Calculated properties

hexagonal Au-Ag-Sn compound Au$_{2}$AgSn (space group P$\bar{6}$m2) by MACE-MPA-0 (machine-learned potential) => stiffness matrix element C11 66.17 GPa, stiffness matrix element C12 76.69 GPa, stiffness matrix element C13 61.67 GPa, stiffness matrix element C33 117.9 GPa, stiffness matrix element C44 20.16 GPa
rhombohedral bismuth(III) oxide (0001) surface (space group R$\bar{3}$c), film 9.2 angstroms in thickness by HSE06@PBE => EA 1.75 eV
trigonal Ta$_{2}$NbWC$_{4}$ (tantalum niobium tungsten carbide) (space group P3m1), neutral Nb on the Ta site (site 1 of 2), calculated in a cell of 32 atoms by DFT (PBEsol) => average outward displacement of the defect's nearest neighbors 0.009 Å, displacement d$_{max}$ of the most displaced host atom 0.009 Å
trigonal TlAlPAs (11$\bar{2}$0) surface (space group P3m1), film 4.1 angstroms in thickness by optB86b-vdW => ionization energy 5.59 eV
rutile-type silica by DFT (PBEsol) => V/N 7.9 Å³ per atom [expt.: volume = 7.75 Å³/atom (diffraction)]
LaScTe, (100) film, about 9 Å thick (on the ordered crystal's own axes), with Nb for the outermost Sc by DFT (PBE) => work function φ 3.06 eV
Cd2V2O7 (space group C2/m) by PET-OMat-S (machine-learned potential) => V/N 14.9 Å³ per atom [expt.: Cd2V2O7 (P-1): volume = 12.79 Å³/atom (296 K, diffraction)]
Hf$_{2}$Zr$_{2}$Te$_{3}$Se$_{3}$S$_{2}$, nanosheet by SevenNet-l3i5 (machine-learned potential) => enthalpy of mixing from the two-dimensional end members Hf$_{2}$Zr$_{2}$Se$_{3}$S$_{5}$ and Hf$_{2}$Zr$_{2}$Te$_{5}$Se$_{3}$ of the same structure type -6.085 meV per atom
tetragonal diiron boride (space group I4/mcm), neutral B monovacancy, calculated in a cell of 24 atoms by r2SCAN meta-GGA => density of states N(E) averaged over approximately E$_{F}$ ± 0.4 eV 0.568 states/eV per atom, spin polarisation in the vicinity of the Fermi level -35.37 %, M$_{tot}$ per cell 35.94 μB, largest single-site spin moment (m$_{max}$) 2.449 μB
m-hafnia, P on the O site (3-fold site), sublattice concentration 1/16 by DFT (PBE) (remark: doubtful) => substitutional energy 7.95 eV
trigonal Zr-Mn-Al compound Zr$_{3}$Mn$_{8}$Al (space group P3m1) by SevenNet-0 (machine-learned potential) => ΔH$_{f}$ -0.21 eV per atom
θ-TaN (space group P-6m2) by optB86b-vdW (remark: doubtful: it includes the strain energy of another functional's geometry) => ΔH$_{f}$ -1.36 eV per atom [expt.: TaN (hexagonal): formation enthalpy = -251 kJ/mol (298 K)]
chalcopyrite AgGaSe2 (space group I-42d) by HSE06 hybrid DFT => computed largest eigenvalue gap in the neighborhood of the Fermi level 1.311 eV, computed energy gap between occupied and unoccupied states 1.311 eV [expt.: band gap = 1.8 eV (powder, optical band gap)]
TaMoSSe3 (space group P3m1), Cl substituting for Se (site 1 of 3), under +1% of biaxial strain in the (0001) plane, 16.7% Cl by DFT-LDA => density of states N(E) averaged over approximately E$_{F}$ ± 0.4 eV 0.185 states/eV per atom
wurtzite cadmium telluride (10$\bar{1}$0) surface (space group P6$_{3}$mc), film 15.8 angstroms in thickness by DFT (PBEsol) => surface energy per unit area 0.24 J/m2
monoclinic Hf$_{3}$TiNb$_{2}$N$_{6}$ (hafnium titanium niobium nitride) (space group C2/m) by DFT (PBE) => shortest interatomic distance 2.164 Å
TaNbP2 (space group Imm2), S substituting for P (next to 4 Nb and 2 Ta), under +0.5% of biaxial strain in the (010) plane ({100} on the underlying tetragonal axes), 1 in 18 by DFT (PBEsol) (remark: doubtful: it includes the strain energy of another functional's geometry) => substitutional energy -0.45 eV
rhombohedral GaAlO$_{3}$ (gallium aluminum oxide) (space group R$\bar{3}$), (10$\bar{1}$1) slab, film 16.3 angstroms in thickness by HSE06@PBE => computed minimum direct band gap 4.329 eV [expt.: GaAlO3 (alloy, R-3c): band gap = 6.45 eV (film, XPS energy-loss onset)]
rhombohedral ZnSiSe$_{3}$ (space group R3c) by DFT (PBE) => ΔH$_{f}$ -0.25 eV per atom
Al5PAs4 (space group I-4), neutral As-on-Al antisite (next to 3 As and 1 P), 30-atom cell, from the pure elements by r2SCAN meta-GGA (remark: doubtful: it includes the strain energy of another functional's geometry) => E$_{form}$ 2.79 eV
ScInGa2Al2N6 (space group Cm) by PBEsol0 => computed band gap E$_{g}$ 3.89 eV
rhombohedral CdSiCTe (11$\bar{2}$0) surface (space group R3m), film 5.8 angstroms in thickness by DFT (PBEsol) => ionization energy 5.20 eV
monoclinic Fe-Co compound FeCo$_{3}$ (001) surface (space group C2/c), film 8.1 angstroms in thickness by MACE-MPA-0 (machine-learned potential) => surface energy per unit area 2.11 J/m2
monoclinic Ru-Rh compound Ru$_{5}$Rh$_{2}$ (100) surface (space group C2/m), film 8.8 angstroms in thickness by MACE-MPA-0 (machine-learned potential) => surface energy per unit area 2.62 J/m2